With r2SCAN+rVV10, we obtain for rock-salt VN [Fm$\bar{3}$m, cubic] a mean atomic volume of 9 Å^3/atom. In experiments on it, the volume is 8.77 Å³/atom (diffraction). Calculations on BaCa4Sb3 [P-31m] with GGA-PBE yield a mean atomic volume of 36 Å^3/atom. With r²SCAN, we obtain for Na$_7$B$_3$N$_3$Cl$_7$ [Pmm2, orthorhombic] a mean atomic volume of 19 Å^3/atom. With r2SCAN+rVV10, we obtain for Cs$_2$PdBr$_4$ [P4/mmm, tetragonal] a mean atomic volume of 41 Å^3/atom. With r²SCAN, we obtain for Li$_2$Ca$_2$O$_3$ [R$\bar{3}$m, rhombohedral] a mean atomic volume of 11 Å^3/atom. Calculations on LiTi$_2$Os$_3$Si$_3$ [Amm2, orthorhombic] with GGA-PBEsol yield a mean atomic volume of 14 Å^3/atom. With r²SCAN, we obtain for Tb$_2$Ir$_3$Si$_5$ [Ibam, orthorhombic] a mean atomic volume of 17 Å^3/atom. Calculations on NaHf$_4$P$_5$ [P6$_3$/mmc, hexagonal] with r²SCAN yield a mean atomic volume of 19 Å^3/atom.